Calculated properties

SnGeSiN$_{4}$ [Pm, no. 6] (-2% (001) biaxial strain) was studied in DFT (PBE), where its average in-plane stress (tensile positive) equals -5.891 GPa.
Within DFT (PBEsol), L12 MnPt3 [Pm-3m] is found to have an incompressibility of 250 GPa.
Within RPBE, RbYS2 [R-3m] is found to have a cell volume per atom of 28.9 Å3/atom. Experimentally, it has a volume of 26.95 Å³/atom (302 K, diffraction).
InAgSeS [I2$_{1}$2$_{1}$2$_{1}$, no. 24] (+1% (010) biaxial strain) was studied in PET-MAD-S 1.6+D3(BJ) (machine-learned potential), where its cell volume per atom equals 25.8 Å3/atom.
Within SCAN, InGaSbAs [R3m] is found to have a calculated energy gap of 0.00 eV.
Pd$_{2}$MnSb [Pm-3m, no. 221] was studied in TPSS, where its calculated energy gap equals 0.00 eV.
beta-MoGe2 [I4/mmm] (-1% biaxial strain in the (001) plane) was studied in DFT (PBEsol) (remark: without LO-TO splitting), where its highest Γ-point phonon frequency equals 265 cm^-1.
Within DFT (PBEsol), Co$_{3}$GeSi$_{2}$ [Cmmm, no. 65] (-1% (010) biaxial strain) is found to have a near-Fermi-level density of states (DOS, window half-width ≈ 0.2 eV) of 0.820 states/eV per atom, a spin polarization near E$_{F}$ of -41.30 %, a maximum spin magnetic moment on a single atom of 0.464 Bohr magnetons, an energy difference ΔE with respect to the unstrained lattice of 1.562 meV atom⁻¹ and an average in-plane stress (tensile positive) of -2.312 GPa.